MoS$_{4}$W, isolated sheet, +4.5% uniaxial strain in its plane, at right angles to a shortest lattice vector, other dimensions held; HSEsol; calculated VBM–CBM gap 1.77 eV
delta2-MoN; DFT (PBE); cell volume per atom 10.2 Å3/atom; vs lab value: MoN (P63mc): volume 10.01 Å³/atom (diffraction)
In4AlSb5 in R3m; DFT (r2SCAN); m$_{h}$* (harmonic average over directions) 0.057 m_0
AlBiO$_{3}$ in R3m; DFT (PBEsol); calculated VBM–CBM gap 2.53 eV
CHfNTi in R$\bar{3}$m; DFT (PBEsol); lattice constant a 3.129 angstrom; length of lattice vector c 30.44 angstrom; ρ 9.740 g/cc; nearest-neighbor distance averaged over all atoms 2.186 angstrom; smallest first-neighbour distance of carbon 2.185 angstrom; longest C–neighbour distance in the first coordination sphere 2.227 angstrom
CuI$_{6}$K$_{2}$Lu in Fm$\bar{3}$m; DFT (PBEsol); lowest Γ-point phonon frequency excluding acoustic modes (imaginary reported as negative) -34.47 1/cm
HfO$_{6}$Pb$_{2}$Zr in P4mm; MACE-MPA-0 (machine-learned potential); lowest Γ-point phonon frequency excluding acoustic modes (imaginary reported as negative) -58.53 1/cm
HfO$_{4}$Sn in Cmmm, +1% biaxial strain in the (001) plane; hybrid DFT (HSE06); calculated VBM–CBM gap 4.00 eV
CoFeNiPt in Pmmm; MACE-MPA-0 (machine-learned potential); cell volume per atom 12.6 Å3/atom
O$_{6}$ScSn$_{2}$Ta in Fm$\bar{3}$m; hybrid DFT (HSE06); calculated E$_{g}$^dir 2.773 eV
La4MnFe3Si4 in P-4m2; MACE-MPA-0 (machine-learned potential); cell volume per atom 19.8 Å3/atom
BaBrI in F$\bar{4}$3m, at 2 GPa; MACE-MPA-0+D3(BJ) (machine-learned potential); lowest Γ-point phonon frequency excluding acoustic modes (imaginary reported as negative) 95.38 1/cm
NbP in I4$_{1}$md; LAK; G$_{VRH}$ 103.4 GPa; polycrystalline Young's modulus (Hill) 260.5 GPa; elastic constant C$_{11}$ 326.4 GPa; elastic constant C$_{12}$ 136.6 GPa; elastic constant C$_{13}$ 113.9 GPa; elastic constant C$_{33}$ 260.5 GPa; vs lab value: C11 350 GPa (tetragonal non-centrosymmetric, single crystal, 77 K, ultrasound pulse-echo), C33 280 GPa (tetragonal, 1.8 K, ultrasound pulse-echo with density)
Mo$_{3}$SSe$_{7}$W, isolated sheet, +1% biaxial strain in its plane; DFT (PBE); m$_{h}$* (harmonic average over directions) 0.562 m_0; elastic strain energy 2.483 meV per atom; mean in-plane stress (σ$_{xx}$ + σ$_{yy}$)/2 (negative in compression) 1.340 N/m
Co$_{3}$Fe in Pm$\bar{3}$m; DFT (PBE); lowest Γ-point phonon frequency excluding acoustic modes (imaginary reported as negative) 190.1 1/cm
InSn in Pm$\bar{3}$m; DFT (PBEsol); formation energy 0.01 eV/atom
Pb$_{5}$Sn in I$\bar{4}$m2, at 1 GPa; MACE-MPA-0 (machine-learned potential); cell volume per atom 40.0 Å3/atom
ε-TiH2 in I4/mmm; DFT (PBEsol); cell volume per atom 7.0 Å3/atom; vs lab value: volume 7.25 Å³/atom (diffraction)
6H-SiC in P63mc, started as P63mc; DFT (PBE); cell volume per atom 10.5 Å3/atom; vs lab value: volume 10.36 Å³/atom (6-layer polytype, diffraction)
Si$_{2}$TaTi in P$\bar{6}$m2; DFT (r2SCAN); cell volume per atom 15.4 Å3/atom
AgO in P4$_{2}$/mmc; DFT (PBEsol) (remark: doubtful); formation energy -0.16 eV/atom; vs lab value: Ag2O2 (P21/c): formation enthalpy -5.8 kcal/mol, or -0.0629 eV/atom (298 K)
TiSiO4 in Cmmm, -1% biaxial strain in the (001) plane; DFT (PBE); lattice constant a 6.233 angstrom; unit-cell parameter b 6.297 angstrom; length of lattice vector c 2.822 angstrom; ρ 4.197 g/cc; nearest-neighbor distance averaged over all atoms 1.831 angstrom; smallest first-neighbour distance of oxygen 1.805 angstrom
AlGa$_{2}$N$_{3}$ in Imm2; MACE-MPA-0 (machine-learned potential); cell volume per atom 11.3 Å3/atom
AlAs$_{4}$In$_{3}$ in P$\bar{4}$3m, +4.5% shear strain between [110] and [001]; hybrid DFT (HSE06) (remark: doubtful: the step to a band edge, which was taken from another method's bands, may not hold here); calculated VBM–CBM gap 0.57 eV
HfSi$_{4}$WZr$_{2}$ in Pm; PET-OMat-S (machine-learned potential); lowest Γ-point phonon frequency excluding acoustic modes (imaginary reported as negative) 107.4 1/cm
N$_{4}$V$_{3}$Zr in Pm$\bar{3}$m; MACE-MPA-0 (machine-learned potential); G$_{VRH}$ 90.28 GPa; polycrystalline Young's modulus (Hill) 240.3 GPa; elastic constant C$_{11}$ 419.4 GPa; elastic constant C$_{12}$ 145.7 GPa; elastic constant C$_{44}$ 67.92 GPa; Poisson's ratio ν$_{H}$ in the Hill approximation 0.331
wurtzite ZnO in P63mc, -1.5% biaxial strain in the (0001) plane; BLYP; cell volume per atom 12.6 Å3/atom; vs lab value: unstrained ZnO (P63mc): volume 11.90 Å³/atom (293 K, diffraction)
SeZn in I$\bar{4}$m2, on the lattice of MnSe; MACE-MPA-0+D3(BJ) (machine-learned potential) (remark: doubtful); G$_{VRH}$ 24.42 GPa; polycrystalline Young's modulus (Hill) 60.08 GPa; elastic constant C$_{11}$ 56.76 GPa; elastic constant C$_{12}$ 27.31 GPa; elastic constant C$_{44}$ 34.28 GPa; Poisson's ratio ν$_{H}$ in the Hill approximation 0.230; vs lab value: unstrained SeZn (F-43m): shear modulus 28.9 GPa (polycrystal, ultrasonic pulse-echo overlap), Poisson's ratio 0.28 (polycrystal, CVD); unstrained SeZn (cubic, F-43m): Young's modulus 67.2 GPa
C$_{2}$Ca$_{3}$Cd$_{2}$Hf$_{3}$ in P$\bar{4}$m2; DFT (LDA); electronic density of states near the Fermi level (within about 0.2 eV) 0.876 states/eV per atom
CNNb$_{2}$ in P4/nmm; DFT (r2SCAN); lattice constant a 3.142 angstrom; length of lattice vector c 8.916 angstrom; ρ 7.993 g/cc; nearest-neighbor distance averaged over all atoms 2.201 angstrom
Ge$_{4}$Si$_{5}$Sn in R3m; DFT (LDA); cell volume per atom 22.1 Å3/atom
AgAu$_{2}$In$_{3}$ in P3m1; DFT (PBEsol); electronic density of states near the Fermi level (within about 0.2 eV) 0.428 states/eV per atom